Simulation summary

| Crystal | Symmetry | lab value | Theory | Result |
|---|---|---|---|---|
| GeTe | P6<sub>3</sub>mc, No. 186 | GeTe (R3m): formation enthalpy = -49.5 kJ/mol (powder, 298 K) | r2SCAN+rVV10 | ΔE<sub>f</sub> -0.02 eV/atom |
| Lu2CdS4 | Fd-3m | volume = 23.41 Å³/atom (diffraction) | r2SCAN meta-GGA | average volume per atom 24.2 Å3/atom |
| RbAlF<sub>4</sub> | Amm2, No. 38 | - | r2SCAN meta-GGA | ρ 3.52 g/cm³; ΔE vs. competing phases 31 meV per atom; cohesive energy of the solid 4.93 eV/atom |
| Ga<sub>2</sub>AlSb<sub>3</sub> | Imm2, No. 44 | - | r2SCAN meta-GGA | average volume per atom 29.1 Å3/atom |
| Pd<sub>5</sub>GaBi | P4/mmm, No. 123 | - | anisotropic Eliashberg theory in PBEsol | T<sub>c</sub> (aniso. Eliashberg) 0.0 K |
| Pd5HgIn4 | R-3m | - | GGA-PBEsol | calculated band-gap energy 0.00 eV |
| RbNi<sub>2</sub>P<sub>2</sub> | I4/mmm, No. 139 | - | r2SCAN meta-GGA | net spin moment 0.00 Bohr magnetons per atom |
| Zr4RuAs | I422 | - | r2SCAN+rVV10 | ρ 7.68 g/cm³; cohesive energy of the solid 6.31 eV/atom; density of states at the Fermi level 0.804 per eV per atom |